Simulation summary

When TiSi4C5 [R3m] is calculated with SevenNet-0 (machine-learned potential), the mean atomic volume is 11 Å³/atom.

When GaZnY6C2 [Fm-3m] is calculated with PET-MAD-S 1.6 (machine-learned potential), the mean atomic volume is 23 Å³/atom.

We ran PBE on BiInPt2Y [P4/nmm] (remark: doubtful: it includes the strain energy of another functional's geometry) and found that its enthalpy of formation is -0.5 eV per atom.

We ran PBE+D3(BJ) on CdI2-type hafnium disulphide (+3% (0001) biaxial strain) (remark: without LO-TO splitting) and found that its maximum zone-center phonon frequency (no LO-TO splitting) is 317 1/cm. In the lab, unstrained HfS2 (1T, P-3m1) shows a highest zone-centre phonon of 337.4 cm⁻¹ (single crystal, 300 K, Raman scattering).

We ran vdW-DF-cx on Sn4GeC3 [P-43m] and found that its calculated electronic band gap is 0.0 eV.

We ran PBE+D3(BJ) on monoclinic caustic soda [P2_1/m] (-1% [100] uniaxial strain) and found that its mean atomic volume is 10 Å³/atom. When unstrained NaOH (P21/m) is measured, the volume is 10.98 Å³/atom (diffraction).

We ran HSE06@PBE on cristobalite-like boron orthophosphate (-2% (001) biaxial strain) and found that its calculated smallest direct gap is 9.586 eV.

We ran PET-OMat-S (machine-learned potential) on rhombohedral double perovskite IrLaBa2O6 (+1.2% (0001) biaxial strain) and found that its elastic strain energy is 2.520 meV/atom and its average in-plane stress (σ_xx + σ_yy)/2 (tensile > 0) is 2.061 GPa.

When Ti3SrBa2O9 [Cmmm] (+1% (001) biaxial strain) is calculated with MACE-MPA-0 (machine-learned potential), the mean atomic volume is 13 Å³/atom.

We ran optB88-vdW on Rb3Cl2Br [P-3m1] (remark: without LO-TO splitting) and found that its maximum zone-center phonon frequency (no LO-TO splitting) is 124 1/cm.

We ran PBEsol on HFeSe2 [Pnnm] and found that its enthalpy of formation is -0.2 eV per atom.

When magnesium dioxide (MgO2) [R-3m] is calculated with PBE, the mean atomic volume is 10 Å³/atom.

When Sn2CuAgNi4 [R-3m] (+2.25% [0001] uniaxial strain) is calculated with PBEsol, the mean atomic volume is 14 Å³/atom.

When Ba2LaTaO6 [R-3] (+1.5% biaxial strain in the (0001) plane) is calculated with PW91, the calculated electronic band gap is 3.5 eV.

When SnCdCu2 [P-6m2] (biaxially strained by +2.4% in the (11-20) plane, cell otherwise fixed) is calculated with PBEsol, the electronic DOS in a window of about ±0.2 eV centered on the Fermi energy is 0.449 states/eV per atom, the average v_F is 9.705 10⁵ m/s and the average in-plane stress (σ_xx + σ_yy)/2 (tensile > 0) is 4.399 GPa.

We ran vdW-DF-C09 on PbZrBa2O6 [P4/mmm] (+0.5% (110) biaxial strain) and found that its mean atomic volume is 15 Å³/atom.